Formula; Symmetry; Case; Method; Remark; Highest zone-center phonon [cm-1]; experiment
antifluorite Mg₂Sn; Fm3̄m, No. 225; +2% (001) biaxial strain; PET-OMat-S (machine-learned potential); without LO-TO splitting; 212; unstrained Mg2Sn (antifluorite, Fm-3m): highest zone-centre phonon 221 cm⁻¹ (ceramic, 300 K, Raman spectroscopy)